First-principles data

According to MACE-MPA-0 (machine-learned potential), tetragonal LaPdAgSn2 [P4/nmm, tetragonal] (remark: without LO-TO splitting) has a highest phonon wavenumber at q = 0 (without LO–TO splitting) of 185 cm⁻¹.

At the HSE06 level, cubic La2IrPd(110) surface [Fm-3m, cubic] (10.1 Å thick film) shows a calculated band gap of 0.00 eV.

According to MACE-MPA-0 (machine-learned potential), tetragonal V2Pt3Zn(110) surface [P4/mmm, tetragonal] (3.8 Å thick film) has a surface energy of 2.04 J/m².

At the HSE06 level, orthorhombic Y3GaSe2(010) surface [Immm, orthorhombic] (8.6 Å thick film) shows a work function φ of 3.32 eV.

At the r²SCAN level, tetragonal Rh5Cu(110) surface [P4/mmm, tetragonal] (7.6 Å thick film) shows a work function φ of 5.05 eV.

At the HSE06 level, Ag2CuAsO4 [P1] shows a calculated largest energy gap near the Fermi level of 1.109 eV and a calculated occupied-unoccupied gap of 1.109 eV.

At the vdW-DF-cx level, IrWO4 [I41md] shows a calculated band gap of 0.00 eV.

At the r²SCAN+rVV10 level, a neutral Se vacancy (site 3 of 3) in hexagonal TaWSe3Te [P-6m2, hexagonal] (36-atom supercell) shows a density of electronic states g(E) within roughly 0.4 eV on either side of the Fermi level of 0.431 states/eV per atom.

At the v2-sregTM level, hexagonal SrCuGe [P-6m2, hexagonal] (remark: doubtful) shows a density of electronic states g(E) within roughly 0.4 eV on either side of the Fermi level of 0.550 states/eV per atom.

At the MGGAC level, hexagonal MoPt5 [P-62m, hexagonal] shows a density of electronic states g(E) within roughly 0.4 eV on either side of the Fermi level of 0.962 states/eV per atom.

According to HSE06, tetragonal SrH4N2(001) surface [I41/amd, tetragonal] (10.9 Å thick film) has a surface energy of 0.36 J/m².

At the HSE06 level, melilite-type Be2Nd2SiO7(100) surface (3.7 Å thick film) shows a calculated band gap of 4.94 eV.

At the LDA level, As replacing P (3-fold site) in hexagonal Mg2LaZnP3 [P63/mmc, hexagonal] (on 1 of 18 sublattice sites) (remark: doubtful: it includes the strain energy of another functional's geometry) shows a substitutional energy of 0.13 eV.

According to HSE06, Bi4SnSiO10 [Cm] has a median optical transition energy of 8.108 eV.

At the LDA level, hexagonal Ta2MoN3 [P-62m, hexagonal] shows a density of electronic states g(E) within roughly 0.4 eV on either side of the Fermi level of 0.561 states/eV per atom.

Experiment gives CuInSe2 (I-42d) a band gap of 1.01 eV (chalcopyrite, quoted experimental gap-composition relation). According to HSE06, alpha-copper indium diselenide has a calculated largest energy gap near the Fermi level of 0.779 eV and a calculated occupied-unoccupied gap of 0.779 eV.